Computed values

When orthorhombic HgKNaS<sub>2</sub> [No. 67] is calculated with HSE, the calculated lowest direct bandgap is 3.14 eV, the calculated SOC-corrected band gap is 3.10 eV and the calculated direct gap E<sub>g</sub>,dir with spin-orbit coupling included is 3.14 eV.
We ran HSE on monoclinic Cl<sub>6</sub>Cu<sub>3</sub>K [No. 12] and found that its calculated lowest direct bandgap is 0.43 eV.
When TiMo(PO4)3 [R3c] is calculated with HSE, the calculated lowest direct bandgap is 1.86 eV.
When Nb2WO6 [P42/mnm] is calculated with HSE, the calculated lowest direct bandgap is 0.61 eV.
When triclinic C<sub>26</sub>H<sub>20</sub>Mn<sub>2</sub>N<sub>4</sub>O<sub>12</sub>P<sub>2</sub> [No. 2] is calculated with HSE, the calculated lowest direct bandgap is 2.89 eV.
When ilmenite-type MnO<sub>3</sub>Sn is calculated with GW (G0W0 from r²SCAN), the calculated lowest direct bandgap is 2.60 eV, the calculated SOC-corrected band gap is 2.52 eV, the QP renormalization factor Z<sub>VBM</sub> is 0.73 and the renormalisation factor Z at the conduction-band minimum is 0.82.
We ran HSE on trigonal EuH<sub>8</sub>Mg<sub>2</sub>Os [No. 164] and found that its calculated lowest direct bandgap is 2.47 eV.
We ran HSE on monoclinic BiClMgS<sub>2</sub> [No. 12] and found that its calculated lowest direct bandgap is 3.30 eV, its calculated SOC-corrected band gap is 2.53 eV and its calculated direct gap E<sub>g</sub>,dir with spin-orbit coupling included is 2.66 eV.
We ran r²SCAN on orthorhombic GeN<sub>5</sub>TaTb<sub>2</sub> [No. 36] (remark: 4f levels left out) and found that its calculated lowest direct bandgap is 0.87 eV, its calculated SOC-corrected band gap is 0.56 eV and its calculated direct gap E<sub>g</sub>,dir with spin-orbit coupling included is 0.85 eV.
We ran HSE on orthorhombic Cs<sub>2</sub>SnTe<sub>4</sub> [No. 62] and found that its calculated lowest direct bandgap is 1.25 eV, its calculated SOC-corrected band gap is 1.12 eV and its calculated direct gap E<sub>g</sub>,dir with spin-orbit coupling included is 1.18 eV.
We ran HSE on K6PbF8 [R-3] and found that its calculated lowest direct bandgap is 6.47 eV, its calculated SOC-corrected band gap is 5.81 eV and its calculated direct gap E<sub>g</sub>,dir with spin-orbit coupling included is 5.84 eV.
We ran HSE on KLiInF5 [C2/c] and found that its calculated lowest direct bandgap is 7.45 eV and its calculated SOC-corrected band gap is 7.44 eV.
We ran HSE on orthorhombic Ba<sub>2</sub>NO<sub>3</sub>P [No. 62] and found that its calculated lowest direct bandgap is 4.95 eV and its calculated SOC-corrected band gap is 4.95 eV.
We ran r²SCAN+rVV10 on monoclinic C<sub>16</sub>H<sub>20</sub>O [No. 4] and found that its calculated lowest direct bandgap is 4.46 eV.
When monoclinic CaO<sub>6</sub>Ta<sub>2</sub> [No. 12] is calculated with HSE, the calculated lowest direct bandgap is 5.87 eV, the calculated SOC-corrected band gap is 5.86 eV and the calculated direct gap E<sub>g</sub>,dir with spin-orbit coupling included is 5.86 eV. Experimentally, CaO6Ta2 (phase not stated) has a band gap of 4.0 eV.
When monoclinic Ba<sub>6</sub>BiPSb<sub>2</sub> [No. 14] is calculated with HSE, the calculated lowest direct bandgap is 1.20 eV, the calculated SOC-corrected band gap is 0.92 eV and the calculated direct gap E<sub>g</sub>,dir with spin-orbit coupling included is 0.98 eV.
When Rb2PdI3Br [Amm2] is calculated with HSE, the calculated lowest direct bandgap is 2.03 eV, the calculated SOC-corrected band gap is 1.70 eV and the calculated direct gap E<sub>g</sub>,dir with spin-orbit coupling included is 1.92 eV.
We ran GW (G0W0 from r²SCAN) on orthorhombic Ca<sub>3</sub>OSi [No. 74] and found that its calculated lowest direct bandgap is 0.83 eV, its QP renormalization factor Z<sub>VBM</sub> is 0.70 and its renormalisation factor Z at the conduction-band minimum is 0.71. As measured, it has a band gap of 0.87 eV (powder, diffuse reflectance).
When monoclinic Al<sub>2</sub>F<sub>12</sub>Pb<sub>3</sub> [No. 14] is calculated with HSE, the calculated lowest direct bandgap is 6.69 eV, the calculated SOC-corrected band gap is 6.10 eV and the calculated direct gap E<sub>g</sub>,dir with spin-orbit coupling included is 6.14 eV.
When tetragonal AsCa<sub>2</sub>Cl<sub>3</sub>Yb [No. 123] is calculated with r²SCAN+rVV10, the calculated lowest direct bandgap is 0.19 eV and the calculated SOC-corrected band gap is 0.00 eV.
We ran HSE on C14H18Cl2N6O6Pd [P-1] and found that its calculated lowest direct bandgap is 3.38 eV and its calculated SOC-corrected band gap is 3.27 eV.
We ran HSE on stoiberite (Cu<sub>5</sub>O<sub>10</sub>V<sub>2</sub>) and found that its calculated lowest direct bandgap is 3.12 eV.
We ran HSE on tetragonal Cl<sub>4</sub>NRe [No. 79] and found that its calculated lowest direct bandgap is 2.09 eV, its calculated SOC-corrected band gap is 1.87 eV and its calculated direct gap E<sub>g</sub>,dir with spin-orbit coupling included is 2.04 eV.
We ran HSE on monoclinic HIORb<sub>2</sub> [No. 11] and found that its calculated lowest direct bandgap is 4.58 eV, its calculated SOC-corrected band gap is 4.44 eV and its calculated direct gap E<sub>g</sub>,dir with spin-orbit coupling included is 4.44 eV.